Simulation summary

Within r2SCAN meta-GGA, Ir2Pd4Ge (P4/mmm) is found to have an average volume per atom of 15.4 Å^3/atom.

Within r2SCAN meta-GGA, rhombohedral MoB2 (R-3m) is found to have an average volume per atom of 9.0 Å^3/atom. Experimentally, MoB2 (P6/mmm) has a volume of 8.27 Å³/atom (diffraction).

Within r2SCAN+U, orthorhombic MnNiO3 (Pnma) is found to have an average volume per atom of 9.1 Å^3/atom.

Within r2SCAN+rVV10, cubic NbNOF6 (I2_13) is found to have an average volume per atom of 13.5 Å^3/atom.

SrCaIn4Sb2As2 (P21/m) was studied in HSE06+D3, where its average volume per atom equals 28.6 Å^3/atom.

orthorhombic Cu3TlS2 (Pbcn) was studied in r2SCAN meta-GGA, where its average volume per atom equals 19.1 Å^3/atom.

orthorhombic Nb2Ti3B2 (Cmmm) was studied in r2SCAN meta-GGA, where its average volume per atom equals 13.7 Å^3/atom.

hexagonal TiCl2 (P6_3/mmc) (ISPIN = 1) was studied in HSE06+D3, where its average volume per atom equals 18.0 Å^3/atom.